Computed values

| compound | space group | system | theory | remark | result | measured |
|---|---|---|---|---|---|---|
| Al6N5P | P3m1 | - | PET-MAD-S 1.6 (machine-learned potential) | without LO-TO splitting | ω_max(Γ) 829 cm^-1 | - |
| CaCdAsI | Pmm2 | - | PBE+SOC | doubtful | directionally averaged hole effective mass (harmonic mean) 2.028 m₀ | - |
| Al2TaNbO8 | Cm | -1.2% biaxial strain in the (010) plane | GGA-PBE | - | a 12.12 Å; b-axis lattice constant 3.835 Å; unit-cell edge length c 6.447 Å; D_calc 5.305 g/cm3; average distance from each atom to its closest neighbor 1.867 Å; shortest bond length from O to its first coordination sphere 1.781 Å | - |
| CaFe2Al2O7 | R-3c | - | PBE+U | - | largest local spin magnetic moment μ_spin 4.210 μ_B | - |
| ordered Sc0.875In0.125N | P2/m | at 12 GPa | GGA-PBE | - | a 5.462 Å; b-axis lattice constant 3.159 Å; unit-cell edge length c 10.44 Å; D_calc 5.066 g/cm3; average distance from each atom to its closest neighbor 2.210 Å; shortest bond length from Sc to its first coordination sphere 2.178 Å | - |
| 4H-SiC | P63mc | +4.5% biaxial strain in the (0001) plane | GFN1-xTB (tight binding) | - | V/N 12 Å^3/atom | unstrained SiC (R3m): volume 10.33 Å³/atom (diffraction) |
| MgY2Te4 | P-6m2 | - | PET-OMat-S (machine-learned potential) | - | V/N 41 Å^3/atom | - |
| TaVO5 | Pm | at 12 GPa | DFT-LDA | - | V/N 11 Å^3/atom | TaVO5 (Pnma) at ambient pressure: volume 16.19 Å³/atom (diffraction) |
| YSc2In2N5 | R-3m | - | GGA-PBEsol | - | frequency of the lowest Γ-point optical mode (negative values denote imaginary frequencies) 80.36 cm^-1 | - |
| CuIn2SnO6 | P-6m2 | +0.5% biaxial strain in the (0001) plane | GGA-PBEsol | - | V/N 13 Å^3/atom | - |
| CsCl-type ruthenium aluminide | - | +2.4% axial strain along [110] at fixed cross-section | WC+SOC | - | electronic DOS in a window of about ±0.2 eV centered on the Fermi energy 0.822 states/eV per atom; average Fermi velocity 5.283 10⁵ m/s | - |
| Pt7Ag | Fm-3m | - | PET-OMat-S (machine-learned potential) | - | bulk elastic modulus 224 GPa | - |
| KNaNiF4 | I4mm | - | rev-vdW-DF2+U | - | largest local spin magnetic moment μ_spin 1.844 μ_B | - |
| AuCuSn2 | Pmma | - | PET-OMat-S (machine-learned potential) | - | bulk elastic modulus 72 GPa | - |
| TiMoN2 | P63/mmc | at 16 GPa | SevenNet-l3i5 (machine-learned potential) | - | frequency of the lowest Γ-point optical mode (negative values denote imaginary frequencies) 73.45 cm^-1 | - |
| MoSn2S6 | C2/m | -3.6% biaxial strain parallel to (001), zero out-of-plane strain | DFT-LDA | doubtful: the run may have ended in a false, metastable or unconverged electronic or spin state | electronic DOS in a window of about ±0.2 eV centered on the Fermi energy 0.480 states/eV per atom; spin polarization near EF 11.45 %; largest local spin magnetic moment μ_spin 0.301 μ_B | - |
| Mg4MnO5 | R-3m | +1.6% axial strain along [0001] at fixed cross-section | PBEsol+U | - | net magnetization 0.5 μB/atom | - |
| ZrTaNbN3 | Amm2 | uniaxially strained by -0.75% along [100] | GGA-PBEsol | - | first-shell Zr bond distance (max.) 2.284 Å; avg. transverse strain εT 0.173 % | - |
| ordered Hf0.2Zr0.8O2 | I4/m | - | DFT-LDA | doubtful | directionally averaged hole effective mass (harmonic mean) 0.697 m₀ | - |
| FeCoNi | Imm2 | -0.5% uniaxial strain along [010] | EAM (force field) | - | ΔE vs. the undeformed cell 0.064 meV atom⁻¹; axial stress under uniaxial loading (tensile positive) -0.380 GPa | - |
| RuIn3 | P42/mnm | uniaxially strained by +3% along [001] | GGA-PBEsol | - | ΔE vs. the undeformed cell 4.814 meV atom⁻¹; axial stress under uniaxial loading (tensile positive) 2.398 GPa | - |
| TaW3C2N2 | Pmm2 | (001) plane strained biaxially by -1% | GGA-PBEsol | - | V/N 10 Å^3/atom | - |
| ScGaN2 | R-3m | -0.75% uniaxial strain along [0001] | GGA-PBEsol | - | directionally averaged hole effective mass (harmonic mean) 0.620 m₀ | - |
| wurtzite AlN | P63mc | +0.75% uniaxial strain along [11-20] | GGA-PBEsol | - | frequency of the lowest Γ-point optical mode (negative values denote imaginary frequencies) 235.4 cm^-1; ε∞ (isotropic average) 4.571 | unstrained AlN (P63mc): electronic permittivity 4.6 |